Compound & Symmetry & Theory & Volume [Å³/atom] & experiment \\
\hline
chalcopyrite LiInTe2 & I-42d & r²SCAN & 34 & - \\
ordered Ga0.5Al0.5P & P-4m2 & HSE06+D3 & 20 & - \\
CuAl7 & Fm-3m & r²SCAN & 15 & - \\
Lu7YTa8O32 & C2 & r2SCANh & 12 & - \\
rutile RhO2 & - & GGA-PBEsol & 10 & - \\
ErCu3S3 & R-3 & HSE & 18 & - \\
Ti3SbH & Pm-3m & GGA-PBEsol & 14 & - \\
ScTa4C4 & I4/m & r²SCAN & 13 & - \\
ScAu2 & I4/mmm & r2SCAN+rVV10 & 18 & - \\
Ba8Sr7Bi8In8TiO48 & P1 & B3LYP & 15 & - \\
Tb2NCl2 & P-3m1 & vdW-DF3-opt2 & 20 & - \\
spinel CdAl2O4 & - & r²SCAN & 10 & - \\
Ca3Zn2Sn3 & Cmcm & r²SCAN & 25 & - \\
Cd2AuInSe2S2 & Cm & r2SCAN+rVV10 & 26 & - \\
In2Ge2O7 & Fd-3m & r2SCAN+rVV10 & 10 & In2Ge2O7 (C2/m): volume = 12.54 Å³/atom (diffraction) \\
PbLa4Se3 & I4/mmm & r2SCAN+rVV10 & 30 & - \\
KWSbO6 & Ima2 & r2SCAN+rVV10 & 15 & - \\
NiBi2 & C2/m & r2SCAN+rVV10 & 23 & - \\
In36RuTe17Se18 & Cm & r2SCAN+rVV10 & 32 & - \\
Ba8PbNi7F32 & P1 & r2SCAN+U & 15 & - \\
La7Ni3 & P63mc & r²SCAN & 28 & volume = 28.83 Å³/atom (diffraction) \\
Ag2S & Cmcm & r²SCAN & 20 & Ag2S (P21/c): volume = 18.95 Å³/atom (diffraction) \\
Ag2HgGeSe2S2 & C2 & HSE & 25 & - \\
Mn10Pb3Sn3 & P-62m & r²SCAN & 20 & - \\